DFT results

Task: estimate the N12-SX result for CsAgSe (space group P63/mmc).
Answer: calculated smallest valence-to-conduction band gap at the same k-point 1.131 eV

Q: What does DD-PBE0 give for Li₂BaSe₂ (space group P3̄m1) (in the Li₂SrSe₂ lattice)?
A: The calculated smallest valence-to-conduction band gap at the same k-point is 4.021 eV.

Q: What does r2SCAN+rVV10 give for ordered MgPb₂Te₀.₅S₀.₅Se₂ (space group C2/m)?
A: The calculated smallest valence-to-conduction band gap at the same k-point is 0.694 eV.

Task: estimate the HSE result for ordered Hf₀.₅Zr₀.₅SiO₄ (space group I4̄) (+2.4% biaxial strain parallel to (001)).
Answer: calculated smallest valence-to-conduction band gap at the same k-point 6.033 eV

Q: What does mBJ give for rhombohedral As₂Te₃ (-1.5% uniaxial strain parallel to [0001])?
A: The calculated smallest valence-to-conduction band gap at the same k-point is 0.267 eV.
As measured, unstrained As2Te3 (monoclinic, C2/m) has a band gap of 1.0 eV (0 K).

Task: estimate the HISS+SOC result for CsK2AsO4 (space group I-42m) (at 2.5 GPa).
Answer: calculated smallest valence-to-conduction band gap at the same k-point 6.491 eV

Task: estimate the mBEEF result for Sb₂SO₆ (space group C2/c) (-0.75% biaxial strain parallel to (010)).
Answer: calculated smallest valence-to-conduction band gap at the same k-point 3.723 eV

Task: estimate the DD-r2SCANH result for Ga₂AlBN₄ (space group P4̄2m) (+1.5% biaxial strain parallel to (001)).
Answer: calculated smallest valence-to-conduction band gap at the same k-point 4.656 eV

Q: What does HSE give for rock-salt SrO (space group Fm3̄m) (+1% uniaxial strain parallel to [110])?
A: The calculated smallest valence-to-conduction band gap at the same k-point is 4.864 eV.
When SrO (Fm-3m) is measured, the smallest direct gap is 5.79 eV (at X, at an unstated temperature, by optical measurements, on a single crystal).

Q: What does HSE give for Cs3RbAu2AsP (space group Pm) (on the lattice of Cs3KAu2AsP)?
A: The calculated smallest valence-to-conduction band gap at the same k-point is 1.474 eV.

Q: What does B3LYP give for Ca₄AsSeSCl (space group I4̄m2) (+1% uniaxial strain parallel to [100])?
A: The calculated smallest valence-to-conduction band gap at the same k-point is 2.669 eV.

Q: What does HSE give for ordered Sc₀.₇₅In₀.₂₅N (space group Pm3̄m) (under an applied pressure of 3 GPa)?
A: The calculated smallest valence-to-conduction band gap at the same k-point is 1.782 eV.

Q: What does PBEsol+SOC give for BeTe (space group F4̄3m) (shear strain of +1.5% between the [110] and [001] directions)?
A: The calculated smallest valence-to-conduction band gap at the same k-point is 3.121 eV.
In experiments on unstrained BeTe (F-43m), the smallest direct gap is 4.1 eV (298 K).

Task: estimate the HSE result for GeBi₂S₄ (space group R3̄m).
Answer: calculated smallest valence-to-conduction band gap at the same k-point 1.219 eV

Q: What does HSE give for Na3BiS4 (space group I-43m) (on the lattice of Na3SbS4)?
A: The calculated smallest valence-to-conduction band gap at the same k-point is 1.975 eV.

Q: What does DD-RSH-CAM give for BeZnSe₂ (space group I4̄2d)?
A: The calculated smallest valence-to-conduction band gap at the same k-point is 4.069 eV.

Q: What does optB88-vdW give for Li2ThGeSe4 (space group P2/m)?
A: The calculated smallest valence-to-conduction band gap at the same k-point is 1.403 eV.

Q: What does HISS give for LaAuO₂ (space group R3̄m)?
A: The calculated smallest valence-to-conduction band gap at the same k-point is 4.156 eV.

Task: estimate the SOGGA11-X result for Be₃CdS₃Se (space group R3m).
Answer: calculated smallest valence-to-conduction band gap at the same k-point 3.802 eV

Task: estimate the HSE result for pyrite-type GeN₂ (space group Pa3̄) ((001) biaxial strain, ε∥ = +1.5%, ε⊥ = 0).
Answer: calculated smallest valence-to-conduction band gap at the same k-point 3.957 eV

Q: What does r2SCAN50 give for In2Al5P3As4 (space group R3m)?
A: The calculated smallest valence-to-conduction band gap at the same k-point is 4.288 eV.

Task: estimate the HSE result for BaSiSe₃ (space group C2/m).
Answer: calculated smallest valence-to-conduction band gap at the same k-point 3.345 eV

Q: What does HSE give for Al4NP2As (space group R3m) (at 6 GPa)?
A: The calculated smallest valence-to-conduction band gap at the same k-point is 0.592 eV.

Q: What does LDA give for FeSeS (space group Pmn21) (+2.25% shear strain between [010] and [001])?
A: The calculated smallest valence-to-conduction band gap at the same k-point is 0.853 eV.